DFT results

tetragonal CdP2 in I4122, tetragonal by PBE+D3 -> calculated band-gap energy 0.6 eV [measured: CdP2 (P43212): band gap = 2.02 eV (single crystal, 293 K)]
monoclinic ordered PbS0.25Se0.75 in C2/m, monoclinic by DFT-PBE -> calculated band-gap energy 0.4 eV
orthorhombic ordered AlP0.75Sb0.25 in Amm2, orthorhombic by B3LYP -> calculated band-gap energy 1.7 eV
orthorhombic C in Fmmm, orthorhombic, two-dimensional (2D) nanosheet, thickness of 2 layers by LDA (VWN) -> calculated band-gap energy 0.0 eV [measured: C (graphene): band gap = 0.0 eV (monolayer, large-area graphene, zero-gap)]